r2SCAN meta-GGA run on rhombohedral Nb2LiNaO6 (R3), -2.4% uniaxial strain along [0001] finished: computed E_gap = 3.68 eV
r2SCAN meta-GGA run on Mo2GaC MAX phase (P63/mmc), -3.6% biaxial strain in the (11-20) plane finished: unit-cell edge length a = 3.014 Å, lattice constant c = 12.60 Å, ρ_calc = 8.836 g/cm3, average distance from each atom to its closest neighbor = 2.214 Å, d_min(Ga–first shell) = 2.677 Å, largest Ga–ligand distance in the first coordination shell = 3.192 Å; vs measured: unstrained Mo2GaC (MAX phase, P63/mmc): a = 3.01, c = 13.18 Å; unstrained Mo2GaC (P63/mmc): density = 8.79 g/cm³ (theoretical density from lattice parameters)
DFT (PBE) run on orthorhombic In3Pd5 (Pbam), -1% biaxial strain in the (010) plane finished: unit-cell edge length a = 5.692 Å, unit-cell edge length b = 11.44 Å, lattice constant c = 4.202 Å, ρ_calc = 10.64 g/cm3, average distance from each atom to its closest neighbor = 2.766 Å, d_min(Pd–first shell) = 2.718 Å; vs measured: In3Pd5 (Pbam): a = 5.6, b = 11.02, c = 4.239 Å (diffraction, on the paper's own axes)
r2SCAN+rVV10 run on Fe2Co3Ni3 (P-4m2), -2.4% biaxial strain in the (001) plane finished: total magnetic moment per atom = 1.59 μB per atom
DFT (PBEsol) run on tetragonal InSc2YN4 (I-4m2) finished: harmonic average of the effective mass of holes over crystal directions = 0.382 m_e
r2SCAN meta-GGA run on WSe2, two-dimensional crystal, -1% biaxial strain in its plane finished: VBM depth below vacuum = 5.29 eV
DFT (PBE) run on trigonal Zn3SeTe2 (P3m1) finished: stiffness matrix element C13 = 26.42 GPa, stiffness matrix element C33 = 90.01 GPa, stiffness matrix element C44 = 20.76 GPa, νH = 0.285, speed of sound (longitudinal, polycrystalline) = 3.840 km s⁻¹, polycrystalline shear wave velocity = 2.106 km s⁻¹
r2SCAN meta-GGA run on TiNbC2 (P4/mmm), at 4.5 GPa finished: cell volume per atom = 10.7 Å³ per atom